First-principles data

WC run on HgTa2O6 (P42/mnm) finished: calculated bandgap = 2.32 eV
PBEsol run on InGaAl8As4Bi6 (Pm), in the unit cell of InGaAl8As4Sb6 finished: 589 nm reflectivity = 42.24 %, n(589 nm) = 4.385, Im(ñ) at 589 nm = 1.171, n(193 nm) = 0.891, Im(ñ) at 193 nm = 2.266
HSE06 run on NaAc2FeO6 (Fm-3m) (remark: not the ground state) finished: maximum site-projected spin moment = 2.742 μB
PBEsol+D3(BJ) run on Cd5BeS3Se3 (P3m1) finished: electron effective mass m* = 0.10 m_e
PET-MAD-S 1.6 (machine-learned potential) run on Rb3AlF6 (I4/m) (remark: without LO-TO splitting) finished: highest phonon wavenumber at q = 0 (without LO–TO splitting) = 562 cm-1
r²SCAN+D3(BJ) run on CuF2 (Cmce) (remark: not the ground state) finished: maximum site-projected spin moment = 0.790 μB [lab value: CuF2 (P21/c): ordered moment = 0.75 μB (for Cu, at 1.9 K, by neutron diffraction, on a powder)]
r²SCAN+D3(BJ) run on C8H6BrN3O2 (P-1), under 4 GPa pressure finished: calculated direct band gap = 2.981 eV
HSE06+D3(BJ) run on VSn2TaTe7Se (Pm), at 2 GPa finished: calculated bandgap = 0.00 eV
PBEsol run on HfMo2VN4 (Cm) finished: Mo-site bond length averaged over the 6 nearest neighbours = 2.177 Å
HSE06 run on CuFeBr2I2 (P1), +1% (010) biaxial strain finished: V/N = 37.5 A^3/atom
r²SCAN run on TiCu5Au4 (C2/m) finished: calculated bandgap = 0.00 eV
r²SCAN+D3(BJ) run on Bi3SbSeTe5 (R3m), +3% (0001) biaxial strain finished: strain energy = 12.64 meV per atom, average in-plane stress (σxx + σyy)/2 (tensile > 0) = 1.965 GPa
PET-OMAD-S (machine-learned potential) run on Zn4S2SeTe (Pm) finished: polycrystalline shear modulus in the Voigt-Reuss-Hill approximation = 29.02 GPa, VRH Young's modulus = 75.51 GPa, polycrystalline Poisson's ratio ν (Hill average) = 0.301, longitudinal sound velocity vl (polycrystalline) = 4.514 km/s, transverse sound velocity vt of the polycrystalline aggregate = 2.409 km/s, Debye temperature from elastic constants = 285.6 K
GW (G0W0 from HSE06) run on Al2SeSCl2 (Pm) finished: calculated direct band gap = 5.998 eV, median optical transition energy = 10.07 eV
PBEsol run on Sr3V2O8 (strontium orthovanadate) (C2/m) (remark: doubtful: it relaxed to a cell whose proportions differ from the given one's by over 8%) finished: electron effective mass m* = 2.00 m_e
M06-SX run on K2BaIrO4 (I-4m2) finished: magnetization M = 0.00 μB/atom
r²SCAN run on IrCo2Pd2 (P4/n) finished: V/N = 13.4 A^3/atom
MS1 run on MnAu2Sn (Fm-3m), uniaxially strained by +1.5% along [111] finished: magnetization M = 1.08 μB/atom
Stillinger-Weber (force field) run on Cd4HgZnS6 (P3m1) finished: elastic modulus C44 = 33.40 GPa, polycrystalline Poisson's ratio ν (Hill average) = 0.268, longitudinal sound velocity vl (polycrystalline) = 4.758 km/s, transverse sound velocity vt of the polycrystalline aggregate = 2.677 km/s, Debye temperature from elastic constants = 307.7 K
DSH run on Na4K2I5Cl (C2/m), strained +1.2% in shear between [010] and [001] (remark: doubtful: the differences between the cells may be largely numerical noise or rounding) finished: calculated direct band gap = 5.886 eV
r²SCAN run on RbPbBi (P6_3mc) (remark: doubtful) finished: electron effective mass m* = 0.22 m_e
mTASK run on C4Si (R3m), +2.4% uniaxial strain along [0001] finished: calculated bandgap = 1.62 eV
PBEsol+D3 run on LiIBr2 (R-3m) finished: frequency of the lowest Γ-point optical mode (negative values denote imaginary frequencies) = 59.19 cm-1
HSE06 run on LaScPtNiZn4 (Amm2) finished: V/N = 18.2 A^3/atom
PBEsol run on Pr2ZnSi (P4/mmm) finished: magnetization M = 1.13 μB/atom
LDA run on HfZrO2Se2 (Pmm2), under 10 GPa pressure (remark: doubtful) finished: average electronic part of the relative permittivity = 11.64, orientationally averaged refractive index in the long-wavelength limit = 3.412
rVV10 run on GaB2N3 (P-6m2), on the lattice of AlB2N3 finished: D(E) averaged from about 0.4 eV below to about 0.4 eV above EF = 0.241 states/eV per atom
PET-OMAD-S (machine-learned potential) run on Nb6AlPb (Pm-3) finished: longitudinal sound velocity vl (polycrystalline) = 4.731 km/s, transverse sound velocity vt of the polycrystalline aggregate = 2.215 km/s, Debye temperature from elastic constants = 283.8 K
optB88-vdW run on InAu2Sb (P4/mmm) finished: formation energy from the elements = 0.00 eV atom⁻¹
rev-vdW-DF2 run on CuGaTe2 (copper gallium ditelluride) (Pm) finished: formation energy from the elements = -0.13 eV atom⁻¹ [lab value: CuGaTe2 (I-42d): formation enthalpy = -168.2 kJ/mol]
r²SCAN run on InAl3Se2Te4 (Imm2) finished: formation energy from the elements = -0.19 eV atom⁻¹
GFN1-xTB (tight binding) run on Nb7Pt (R-3m) finished: V/N = 18.3 A^3/atom